Formula; Symmetry; experiment; Theory; Volume [Å³/atom]
Sc2O; I41/amd; -; r2SCAN+rVV10; 15.4
orthorhombic calcium scandate (CaSc2O4); Pmmn, no. 59; CaSc2O4 (Pnma): volume 11.80 Å³/atom (diffraction); DFT (r2SCAN); 13.4
orthorhombic GaRhY; Pnma, no. 62; -; DFT (r2SCAN); 18.8
Zr3Te4S2; P3m1; -; rev-vdW-DF2; 27.5
Ag3Te2; C2/m; -; DFT (r2SCAN); 26.0
RuIr2; P-3m1; -; DFT (r2SCAN); 14.0
monoclinic Nb2Hf2C3; C2/m, no. 12; -; DFT (r2SCAN); 13.4
SrCaPb; Pnma; volume 35.84 Å³/atom (diffraction); DFT (r2SCAN); 35.7
alpha-Sm; R-3m; volume 33.12 Å³/atom (diffraction); rev-vdW-DF2; 32.5
monoclinic barium iodate (Ba(IO3)2); C2/c, no. 15; -; DFT (r2SCAN); 18.7
tetragonal Ti2SiAs3; P-4m2, no. 115; -; DFT (r2SCAN); 16.1
ThFe2Al10; Cmcm; -; DFT (r2SCAN); 15.7